First-principles data

crystal, symmetry, theory, K_0 [GPa], lab value
Au2 C1 Ti2, "R-3m, No. 166", PBEsol, 169, -
Ir8 Ta1, "I4/mmm, No. 139", MACE-MPA-0 (machine-learned potential), 385, -
silver indium telluride, "Amm2, No. 38", SevenNet-l3i5 (machine-learned potential), 34, AgInTe2 (I-42d): bulk modulus 34.01 GPa (powder)
Co1 Sc1 Zn1, "Imma, No. 74", SevenNet-0 (machine-learned potential), 104, -